DFT results

According to PBEsol, a sheet of HfS2 has an ionization potential of 6.3 eV.
According to HSEsol, Sr2ZrTiO6 (No. 123) has a theoretical band gap of 3.3 eV.
At the PBE level, Ag11CuSn4 (Fmm2) (-1.5% biaxial strain in the (010) plane) shows a density of states within about 0.4 eV of the Fermi energy of 0.260 states/eV per atom, a strain energy of 2.613 meV/atom and a ⟨σ_∥⟩ (tension positive) of -1.421 GPa.
At the PBEsol level, B2Nb2SO7 (No. 8) shows an electron effective mass m* of 1.81 m_0.
According to PBEsol, Hf3Zr2C5 (R-3m) (-1% uniaxial strain along [0001]) has a volume per atom of 12 Å^3/atom.
Experimentally, WSe2 (P63/mmc) has a refractive index of 4.5 (at 589 nm, only one index listed). At the PBE+D3(BJ) level, 2H-WSe2 (No. 194) shows a lowest zone-centre optic mode frequency (negative when imaginary) of 26.55 cm-1, a relative permittivity ε_r (electronic contribution, averaged over directions) of 13.09 and a long-wavelength refractive index n_∞ averaged over polarisation directions of 3.618.
According to GLLB-SC, YAl3O6 (No. 146) (+2.4% uniaxial strain along [0001]) has an electron effective mass m* of 0.45 m_0.
At the PBEsol level, Co3Ni2Si10 (No. 12) (-4.5% biaxial strain in the (001) plane) shows a volume per atom of 12 Å^3/atom.
At the MACE-MPA-0 (machine-learned potential) level, a 2D slab of Cu3GeSe4 shows a formation energy from the elements of 0.0 eV atom⁻¹.
At the optB86b-vdW level, Pb2TiNbO6 (No. 38) (remark: doubtful: it includes the strain energy of another functional's geometry) shows a formation energy from the elements of -2.4 eV atom⁻¹.
At the SevenNet-0 (machine-learned potential) level, a sheet of MoSSe (-1% biaxial strain in its plane) (remark: without LO-TO splitting) shows an ω_max(Γ) of 424 cm-1.
Experiment gives MnCo2Si (Fm-3m) an ordered moment of 3.57 μB (Heusler, for Mn). According to PW91, Heusler MnCo2Si has a density of states within about 0.2 eV of the Fermi energy of 0.300 states/eV per atom, a mean Fermi velocity ⟨v_F⟩ of 5.193 10⁵ m/s, a spin polarization around the Fermi energy of 99.67 % and a highest spin magnetic moment among all atomic sites of 2.896 μ_B.
According to LDA, Ba4PbSn5O15 (No. 123) has a volume per atom of 14 Å^3/atom.
In experiments on WN (phase not stated), the formation enthalpy is -24 kJ/mol. According to rSCAN, WN (Fm-3m) has a formation energy from the elements of 0.3 eV atom⁻¹.
According to PBE, Fe3CoPt4Ni4 (Pmm2) (+1% uniaxial strain along [100]) has a volume per atom of 13 Å^3/atom.
According to PBE, Re3V3Pt2 (P-6m2) (on the lattice of Re3Mn3Pt2) has a density of states within about 0.2 eV of the Fermi energy of 1.094 states/eV per atom.
According to BLYP, tetragonal perovskite PbTiO3 has a theoretical band gap of 2.0 eV.
At the r2SCAN level, InGaAlP3 (No. 8) shows an average nearest-neighbor distance at the 4-coordinate P site of 2.429 Å.
According to r2SCAN+rVV10, TaPt2Te6 (No. 12) has a density of states within about 0.2 eV of the Fermi energy of 0.449 states/eV per atom.
According to PBEsol, Ba2TiNbO6 (No. 123) (+2% uniaxial strain along [100]) has a DOS at E_F of 0.216 states/eV per atom.
At the HSE06 level, Mo2S3Se (No. 25) shows a theoretical min. direct gap of 1.704 eV.
In experiments on BaSi2 (Pnma), the formation enthalpy is -140 kJ/mol (powder, Knudsen effusion vapour pressures). According to PET-OMAD-S (machine-learned potential), trigonal BaSi2 has a formation energy from the elements of -0.4 eV atom⁻¹.
According to GLLB-SC, a 2D slab of Hf2S3Se has a theoretical band gap of 2.0 eV.
At the MACE-MPA-0 (machine-learned potential) level, HfTiV2O8 (P2) (at 4.5 GPa) shows a volume per atom of 12 Å^3/atom.